First-principles data

| Crystal | Symmetry | Case | observed | Functional | Remark | Result |
|---|---|---|---|---|---|---|
| Sn$_{2}$CTe$_{6}$ | C222, orthorhombic | - | - | DFT-PBEsol | - | volume 41.9 Å³/atom |
| tungsten trisulphide | P4/nmm, tetragonal | - | - | DFT-r2SCAN | doubtful: it includes the strain energy of another functional's geometry | heat of formation -0.14 eV atom⁻¹ |
| RuNi3Si4 | Pm | - | - | DFT-PBEsol | - | mass per unit volume 6.620 g cm⁻³; ⟨d$_{NN}$⟩ 2.301 Å; a-axis lattice constant 5.400 Å; b-axis lattice constant 3.035 Å; c lattice constant 5.961 Å; lattice angle β of the conventional cell 90.15 degrees |
| Fe$_{3}$Ag$_{3}$Ga$_{2}$ | Pmmm, orthorhombic | - | - | PET-OMat-S (machine-learned potential) | - | volume 15.0 Å³/atom |
| zinc-blende InP | F-43m | - | shear modulus 33 GPa, Young's modulus 89 GPa, C11 101.1 GPa (298 K), C12 56.1 GPa (zincblende, 300 K), C44 46 GPa (cubic ZnS structure) | PBE+D3(BJ) | - | Voigt–Reuss–Hill shear modulus 31.78 GPa; Hill-averaged Young's modulus 82.03 GPa; C11 92.48 GPa; C12 51.74 GPa; C44 42.82 GPa |
| scandium orthoniobate | P$\bar{4}$m2, tetragonal | - | - | DFT-PBE | without LO-TO splitting | top zone-centre optical mode 636 1/cm |
| ordered Mg$_{0.25}$Zn$_{0.75}$O | P3m1, trigonal | +2% axial strain in the [0001] direction | Mg0.25Zn0.75O (alloy, P63mc): band gap 3.83 eV (film, optical absorption) | HSE06@PBE | - | calculated bandgap 2.93 eV |
| ruthenium metal | - | under 4 GPa pressure | Ru (P63/mmc) at ambient pressure: bulk modulus 320.8 GPa (298 K, isothermal) | EAM (force field) | - | bulk modulus 798 GPa |
| PtSSe | - | free-standing 2D crystal | - | DFT-PBE | - | electron affinity 4.35 eV |
| MnNi$_{3}$O$_{4}$ | P2/m, monoclinic | - | - | DFT-r2SCAN | - | magnetic moment 0.00 μ_B/atom |
| Al2PSb | R3m | at 0.5 GPa | - | DFT-PBE | - | wavenumber of the lowest-lying optical phonon at the Brillouin zone centre (negative if imaginary) 73.77 1/cm |
| RuCoSnAl | P4mm, tetragonal | - | - | DFT-r2SCAN | - | magnetic moment 0.14 μ_B/atom |